Simulation summary

SrLaCuMnO6 (space group Cm, No. 8)
functional: r2SCAN
max. atomic moment: 2.44 μB
magnetisation μ0M: 0.00 T

SrLaNiFeO6 (space group R3, No. 146)
functional: r2SCAN
max. atomic moment: 2.79 μB
magnetisation μ0M: 0.52 T
magnitude of the spin polarisation of the Fermi-level density of states: 100 %
magnetic energy difference ΔE = E_other − EFM (lowest-energy other order): 39 meV per magnetic atom

LiMnPO4 (lithium manganese phosphate) (space group Pnma, No. 62)
functional: r2SCAN
max. atomic moment: 4.20 μB
magnetisation μ0M: 0.00 T
magnetic energy difference ΔE = E_other − EFM (lowest-energy other order): -21 meV per magnetic atom
experimental value: ordered moment 4.29 μB (olivine, for Mn)